V2O2Se in I41md, at 4.5 GPa
functional: DFT-PBEsol
remark: doubtful
volume: 13 Å³/atom

Pb2SSe in Pmm2
functional: DFT-PBE
volume: 29 Å³/atom

Ba$_3$O$_9$Ti$_2$Zr in #25, under biaxial strain of +3.6% in the (001) plane
functional: rigid-ion Morse (force field)
remark: doubtful
volume: 14 Å³/atom

HfO$_6$SiSn in #3, uniaxial [010] strain of +2%
functional: PET-OMAD-S (machine-learned potential)
volume: 20 Å³/atom

cuprite (cuprous oxide), uniaxial [111] strain of +3%
functional: DFT-PBE
volume: 13 Å³/atom
experiment: unstrained Cu2O (Pn-3m): volume 12.97 Å³/atom (diffraction)

AsBi$_2$ClY$_2$ in #156
functional: PBE+D3(BJ)
volume: 29 Å³/atom

BaCaZr2O6 in P4/mmm
functional: PET-OMat-S+D3(BJ) (machine-learned potential)
volume: 14 Å³/atom

Cd$_3$Te$_4$Zn in #215
functional: DFT (LDA)
volume: 32 Å³/atom

Ba$_2$O$_6$SnTi in #123, under biaxial strain of -1% in the (001) plane
functional: PET-OMAD-S (machine-learned potential)
volume: 13 Å³/atom

Ga4NPAs2 in R3m
functional: GFN1-xTB (tight binding)
volume: 21 Å³/atom

SiSn$_3$ in #115
functional: GFN1-xTB (tight binding)
volume: 31 Å³/atom

HfTi in C2
functional: DFT-PBEsol
volume: 19 Å³/atom

AlB$_2$Ga$_3$N$_6$ in #8, pressure: 4 GPa
functional: DFT-PBEsol
volume: 9 Å³/atom

Al$_2$AsSb in #156
functional: PBE+D3
volume: 26 Å³/atom

Ge$_4$S$_3$Se in #221
functional: DFT-PBEsol
remark: doubtful
volume: 20 Å³/atom

AlAsClCu in #160, under biaxial strain of -2.4% in the (0001) plane
functional: PET-OMat-S (machine-learned potential)
volume: 22 Å³/atom

HfSSe in P-3m1, at 2 GPa
functional: DFT (LDA)
volume: 21 Å³/atom

O$_6$RuSr$_2$Ti in #123, under biaxial strain of -2.25% in the (001) plane
functional: DFT-PBEsol
volume: 11 Å³/atom

As$_5$GaIn$_5$N in #8, uniaxial [001] strain of +1.5%
functional: DFT-PBEsol
volume: 25 Å³/atom

TiO$_2$ (titanium dioxide) in #227, under biaxial strain of -1.2% in the (001) plane
functional: LAK
volume: 25 Å³/atom
experiment: unstrained TiO2 (P42/mnm): volume 10.39 Å³/atom (300 K, diffraction)

wurtzite GaN in P63mc, at 6 GPa
functional: DFT (LDA)
volume: 11 Å³/atom
experiment: GaN (P63mc) at ambient pressure: volume 11.52 Å³/atom (diffraction)

Pd (palladium), under biaxial strain of -2% in the (001) plane
functional: GFN1-xTB (tight binding)
volume: 16 Å³/atom
experiment: unstrained Pd (Fm-3m): volume 14.75 Å³/atom (diffraction)

S$_2$SeZn$_3$ in #21, uniaxial [010] strain of +2.4%
functional: PET-MAD-S 1.6+D3(BJ) (machine-learned potential)
volume: 19 Å³/atom

CdSb (cadmium antimonide) in #61
functional: DFT (LDA)
volume: 28 Å³/atom
experiment: volume 28.46 Å³/atom (diffraction)

As$_8$Ba$_3$Cr$_8$K in #2
functional: DFT-PBE
volume: 21 Å³/atom

TaW in #67, under biaxial strain of +1% in the (100) plane
functional: DFT-PBEsol
volume: 17 Å³/atom

MnFeTi2O6 in R3, at 3 GPa
functional: DFT-PBEsol
volume: 10 Å³/atom

O$_6$RuSnSr$_2$ in #87
functional: SevenNet-0 (machine-learned potential)
volume: 13 Å³/atom

Sc2YGa3N6 in Pm
functional: MACE-MPA-0 (machine-learned potential)
volume: 11 Å³/atom

GeNa$_2$PbS$_4$ in #12
functional: DFT-PBEsol
volume: 22 Å³/atom

SrTaNb2O6 in Amm2
functional: MACE-MPA-0 (machine-learned potential)
volume: 13 Å³/atom

ZrTiO$_4$ (zirconium titanate) in #115
functional: rigid-ion Morse (force field)
volume: 11 Å³/atom